DFT results

Formula  Symmetry  Case  Theory  Calculated band gap [eV]  expt.
wurtzite ZnTe(10-10) slab  P63mc  3.7 Å thin film  GGA-PBEsol  2.22  ZnTe (P63mc): band gap 2.3 eV (nanostructure, micro-photoluminescence of single nanowires at room temperature)
orthorhombic Ga2AlP3(100) slab  Cmc21  5.8 Å thin film  rSCAN  1.46  -
monoclinic TiHf4C5(100) slab  C2/m  9.3 Å thin film  GGA-PBEsol  0.00  -
Heusler SnNi2V  Fm-3m  -  AM05  0.00  -
trigonal CdMgSe2(11-20) slab  P3m1  6.5 Å thin film  PBE+D3  2.18  -
rhombohedral ZnHgTe2(11-20) slab  R3m  6.8 Å thin film  revPBE  1.28  -
β-CsCl(110) slab  -  7.3 Å thin film  HSE  5.10  bulk CsCl (Pm-3m): band gap 8.3 eV
orthorhombic NiCoSi2(010) slab  Pmn21  10.3 Å thin film  WC  0.00  -
orthorhombic Si3Ge(010) slab  Imm2  6.4 Å film with H-terminated surfaces  HSE06@PBE  1.55  -
RuO2  P42/mnm  (100) surface, 8.9 Å film  r²SCAN  0.00  bulk RuO2 (P42/mnm): band gap 0 eV (a metal, no gap)
trigonal HgMgSeTe(11-20) slab  P3m1  6.7 Å thin film  HSEsol  2.30  -
CdZnSe2  P3m1  (11-20) surface, 8.3 Å film  GGA-PBE  1.81  bulk CdZnSe2 (alloy, F-43m): band gap 2.1 eV (experimental value quoted from Adachi's 2009 compilation)
monoclinic NbTa3N4O4  Cm  -  HSE06@PBE  3.34  -
orthorhombic GeAsSe  Pnna  -  HSE06+D3(BJ)  2.01  -
Zr2TiSnN4Cl4  Fmm2  sheet, 3 layers  HSE  2.40  -
rhombohedral SnPbS2(10-10) slab  R-3m  7.3 Å thin film  HSE  1.32  bulk SnPbS2 (Pnma): optical gap 1.05 eV
monoclinic ReMo2TaS4Te4  Pm  -  DFT-LDA  0.00  -
hexagonal Rb2CO3  P63/mcm  -  MS2  4.39  -
B3 AlP  -  -  GGA-PBEsol  1.46  band gap 2.45 eV (300 K)
3R-MoSSe  -  atomically thin sheet, 2-layer-thick film  HSE06@PBE  1.43  MoSSe (P3m1): optical gap 1.68 eV (film, 1 layer, photoluminescence)
tetragonal ZnMgO2  P-4m2  -  GGA-PBE  1.91  Mg0.5Zn0.5O (alloy): band gap 4.5 eV (film, metastable solid solution)
Ge4H  -  atomically thin sheet, F substituted for the outermost H atoms  HSE  0.70  -
cubic Nb3Ta(110) slab  Fm-3m  9.3 Å thin film  GGA-PBE  0.00  -
Ge5SSe2Te2  Cm  (010) surface, 4.0 Å film  HSEsol  1.94  -